Calculated properties

We ran DFT-PBE on the neutral gold vacancy (V(Au)) in Li2AgAuO2 (Fmmm) (calculated in a cell of 36 atoms) and found that its calculated widest band gap in the vicinity of the Fermi level is 1.583 eV and its calculated E_LUMO − E_HOMO is 0.000 eV. When Sn3GeO8 (Pmmm) is calculated with DFT-PBEsol (remark: doubtful), the calculated widest band gap in the vicinity of the Fermi level is 0.808 eV and the calculated E_LUMO − E_HOMO is 0.808 eV. When the neutral gallium vacancy (V(Ga)) (site 1 of 2) in Ga2AlP3 (P3m1) (calculated in a cell of 24 atoms) is calculated with hybrid DFT (HSE06) (remark: doubtful: the moment doesn't fit the electron count, so bands are partly filled on this k-mesh), the calculated widest band gap in the vicinity of the Fermi level is 1.165 eV, the calculated E_LUMO − E_HOMO is 0.000 eV, the total spin moment ms of the cell is 1.5 μ_B and the highest spin moment of any atom is 0.232 μ_B. When α-cristobalite silicon(IV) oxide is calculated with HSE06@PBE, the calculated widest band gap in the vicinity of the Fermi level is 7.347 eV and the calculated E_LUMO − E_HOMO is 7.347 eV. When SiO2 (quartz, P3121) is measured, the band gap is 9.0 eV (approximate). We ran mBJ on Mg3ZnO4 (R-3m) and found that its calculated widest band gap in the vicinity of the Fermi level is 5.000 eV and its calculated E_LUMO − E_HOMO is 5.000 eV. We ran hybrid DFT (HSE06) on SrAu2O4 (I41/a) and found that its calculated widest band gap in the vicinity of the Fermi level is 3.194 eV and its calculated E_LUMO − E_HOMO is 3.194 eV. We ran HSE06@PBE on WMoSeTe3 (P3m1) and found that its calculated widest band gap in the vicinity of the Fermi level is 1.085 eV and its calculated E_LUMO − E_HOMO is 1.085 eV. When a lithium substitutional on zinc (Li(Zn)) in ZnGaAlO4 (Imma) (1 out of 4) is calculated with hybrid DFT (HSE06), the calculated widest band gap in the vicinity of the Fermi level is 4.743 eV, the calculated E_LUMO − E_HOMO is 0.000 eV, the total spin moment ms of the cell is 1 μ_B and the highest spin moment of any atom is 0.194 μ_B. We ran DFT (r2SCAN) on neutral antisite zinc on the tin sublattice (Zn(Sn)) in stannite-type copper zinc tin sulphide (calculated in a cell of 32 atoms) (remark: doubtful: the moment doesn't fit the electron count, so bands are partly filled on this k-mesh) and found that its calculated widest band gap in the vicinity of the Fermi level is 0.509 eV and its calculated E_LUMO − E_HOMO is 0.000 eV. We ran r2SCAN+rVV10 on a tin substitutional on indium (Sn(In)) in InGa2P3 (I-4m2) (1 out of 5) and found that its calculated widest band gap in the vicinity of the Fermi level is 1.563 eV and its calculated E_LUMO − E_HOMO is 0.000 eV. We ran DFT-PBEsol on a titanium substitutional on tantalum (Ti(Ta)) in ferroelectric lithium metatantalate (R3c) (1 out of 8) and found that its calculated widest band gap in the vicinity of the Fermi level is 3.548 eV and its calculated E_LUMO − E_HOMO is 0.000 eV. Experiment gives undoped LiTaO3 (R3c) a band gap of 4.53 eV (powder, diffuse reflectance). When the neutral hafnium vacancy (V(Hf)) in hafnium zirconate (Pc) (calculated in a cell of 24 atoms) is calculated with DFT-PBEsol (remark: doubtful: the moment doesn't fit the electron count, so bands are partly filled on this k-mesh), the calculated widest band gap in the vicinity of the Fermi level is 3.670 eV and the calculated E_LUMO − E_HOMO is 0.000 eV.